Calculated properties

Q: What does PBE0 give for TiSi3O8 (space group C2) (on the lattice of GeSi3O8)?
A: The theoretical E_gap is 6.9 eV.

Q: What does PW91 give for ScAlO3 (space group P3m1) (at 10 GPa)?
A: The theoretical E_gap is 4.1 eV.

Q: What does HSE06@PBE give for a sheet of HfZrN₂Br₂?
A: The theoretical E_gap is 3.0 eV.

Task: estimate the DFT-r2SCAN result for hexagonal GST-147 (space group P3̄m1) (remark: doubtful: the gap is so narrow that the bands may be crossed or inverted).
Answer: theoretical E_gap 0.1 eV
When GeSb4Te7 (amorphous) is measured, the optical gap is 0.5 eV (film, optical transmission).

Task: estimate the GW (G₀W₀@PBE) result for Sr2SnTiO6 (space group P4/mmm) (started as P4/mmm).
Answer: theoretical E_gap 3.7 eV

Q: What does MS2 give for GaIn2BN4 (space group Pm)?
A: The theoretical E_gap is 0.5 eV.

Q: What does DFT (LDA) give for Zn₂SSe (space group R3m)?
A: The theoretical E_gap is 1.4 eV.

Task: estimate the HSE06@PBE result for SnGe₄Si (space group C2) (shear strain of +3.6% between the [100] and [010] directions).
Answer: theoretical E_gap 0.6 eV

Task: estimate the DFT-PBEsol result for W₃Cr₃Ga₂ (space group Pmm2).
Answer: theoretical E_gap 0.0 eV

Q: What does GW (G₀W₀@PBE) give for rutile GeO2 (space group P42/mnm) (at 6 GPa)?
A: The theoretical E_gap is 4.0 eV.
Experimentally, GeO2 (rutile, P42/mnm) at ambient pressure has a band gap of 4.68 eV (10 K, optical absorption).

Task: estimate the HSE06@PBE result for NaAuF4 (space group I4/mcm).
Answer: theoretical E_gap 4.1 eV

Task: estimate the DFT-PBEsol result for W₂MoGe₂Si₄ (space group Cm) (-4.5% [010] uniaxial strain, lateral dimensions fixed).
Answer: theoretical E_gap 0.0 eV

Task: estimate the DFT-PBEsol result for Zr₃TiC₄ (space group Pm3̄m).
Answer: theoretical E_gap 0.0 eV

Q: What does DFT-HSE06 give for Si2SnGe (space group P-4m2)?
A: The theoretical E_gap is 0.8 eV.

Task: estimate the DFT (LDA) result for Ga3InO6 (space group Cm) (at 4 GPa).
Answer: theoretical E_gap 1.6 eV
In experiments on (In0.25Ga0.75)2O3 (alloy), the band gap is 4.55 eV (PLD film).

Q: What does mBJ give for Bi2Te3 (space group R-3m) (+2% biaxial strain in the (0001) plane, other dimensions held)?
A: The theoretical E_gap is 0.5 eV.
Experiment gives unstrained Bi2Te3 (R-3m) a band gap of 0.15 eV (300 K).

Task: estimate the HSE06@PBE result for ZnPbO2 (space group P4mm) (-0.8% uniaxial strain along [110]).
Answer: theoretical E_gap 2.8 eV

Q: What does DFT-PBEsol give for ZrVSe₄ (space group Pc) (under biaxial strain of -3.6% in the (001) plane)?
A: The theoretical E_gap is 0.0 eV.

Task: estimate the DFT-PBE result for NbP (space group I41md) (+0.8% biaxial strain in the (001) plane).
Answer: theoretical E_gap 0.0 eV
Experimentally, unstrained NbP (I41md) has a band gap of 0 eV (a metal, no gap).

Task: estimate the BLYP result for Fe₆PtNi (space group P6̄m2).
Answer: theoretical E_gap 0.0 eV

Task: estimate the HSE06@PBE result for InNbO₂Te₂ (space group P2₁) (-2% strain applied along the [001] axis).
Answer: theoretical E_gap 1.0 eV

Task: estimate the DFT-HSE06 result for MoSn₃S₈ (space group Pm).
Answer: theoretical E_gap 0.0 eV

Task: estimate the DFT (LDA) result for NiAs-type SnCu (space group P63/mmc) (at 6 GPa).
Answer: theoretical E_gap 0.0 eV

Q: What does DFT-r2SCAN give for WMoN (space group R3m) (under 4.5 GPa)?
A: The theoretical E_gap is 0.0 eV.